DFT results

1. (130)-oriented TlBSe3 surface [Cc]: r2SCAN meta-GGA surface energy 0.15 J/m2
2. Zn2AlO2N [Cmc2_1]: r2SCAN for the defects, against the other code's G0W0 band edges p-type doping limit above G0W0's valence-band top 2.51 eV, n-type doping limit below G0W0's conduction-band bottom 0.29 eV
3. β-V4As3: r2SCAN meta-GGA formation energy -0.63 eV/atom
4. (311)-oriented Ti4Cd2N surface [Fd-3m]: r2SCAN+rVV10 surface energy 1.62 J/m2
5. SrAgTeF [P4/nmm]: HSE06 hybrid DFT calculated band gap 2.29 eV
6. AlSiCN [Pmc2_1]: r2SCAN+rVV10 formation energy -0.80 eV/atom
7. TiNbSbO6 [P-1]: HSE06 hybrid DFT calculated least direct gap 3.44 eV
8. Ti3SnN2 [P6_3/mmc]: r2SCAN meta-GGA density 6.37 g/cm³, energy above competing phases 34 meV/atom, cohesive energy 5.87 eV/atom, states at Fermi level 0.57 per eV per atom
9. Sc4Se5S [C2/m]: r2SCAN+rVV10 shear modulus 34 GPa, Young's modulus 83 GPa
10. UNiAs2 [P4/nmm]: r2SCAN meta-GGA formation energy -0.77 eV/atom
11. (33-1)-oriented InAl2P3 surface [Cc]: r2SCAN meta-GGA surface energy 0.93 J/m2
12. SrBiO3 [R3], (2-1-13) surface: r2SCAN meta-GGA (remark: may be polar) surface energy 0.76 J/m2
13. O1-NiO2 [P-3m1], N on O's site: the study of a defect (r2SCAN+rVV10, against HSE06's band edges) defect's formation energy in mid-gap, under the growth that favours it 4.52 eV
14. CuInGeSe4 [I-4]: HSE06 hybrid DFT calculated band gap 1.74 eV [experiment: CuInGeSe4 (tetragonal): band gap 1.23 eV]
15. (001)-oriented Nd2Ta2O7Cl2 surface [C2/m]: r2SCAN meta-GGA surface energy 0.95 J/m2
16. Ta2NiRh5 [Pbam]: phonons alone in r2SCAN, at 300 K mean free path of electrons at 300 K in r2SCAN 8.6 nm
17. ZrTi2 [P6/mmm], (21-31) surface: DFT-LDA surface energy 2.20 J/m2
18. Sc5W2C7 [Cmmm], (010) surface: r2SCAN+rVV10 surface energy 2.17 J/m2
19. Hf7ZrO16 [P1]: r2SCAN+rVV10 magnetic moment 0.00 μB/atom
20. gadolinium ditelluride [P4/nmm]: r2SCAN meta-GGA (remark: the magnetic order is undecided) magnetic moment 0.00 μB/atom
21. monoclinic copper germanium sulfide [Cc]: HSE06+D3 calculated band gap 1.51 eV [experiment: band gap 1.65 eV (powder, 295 K, quantum-efficiency edge)]
22. (110)-oriented Sr2CaTi3O9 surface [P4/mmm]: r2SCAN meta-GGA (remark: may be polar) surface energy 3.74 J/m2
23. Cu2HgSiTeS3 [Cm], Na interstitial (Na_i): r2SCAN, against HSE06's band edges defect's donor level, below the conduction-band bottom 0.04 eV, defect's acceptor level, above the valence-band top 1.16 eV, defect's deepest level, from the nearer band edge 0.04 eV
24. Cu2BeSnSe4 [I-4]: an optimally tuned hybrid (PBE-based, with a spin-orbit correction) calculated excess of the least direct gap over the band gap, by the optimally tuned hybrid 0.00 eV